Within r2SCAN, TiNi (No. 147) (ε_biax = -2% in the (0001) plane) is found to have an atomic volume of 13 Å³/atom. As measured, unstrained TiNi (P-3) has a volume of 13.66 Å³/atom (diffraction).

RhNiKCl6 (No. 162) was studied in PBEsol, where its maximum atom-resolved spin moment equals 1.232 μB and its energy relative to the ordered P312 structure equals 69.67 meV atom⁻¹.